Benchmark for C14H19NO5 (P1)

Volume: lab: 9.53 Å³/atom (296 K, diffraction) | calculated: r²SCAN+rVV10 8.75 Å³/atom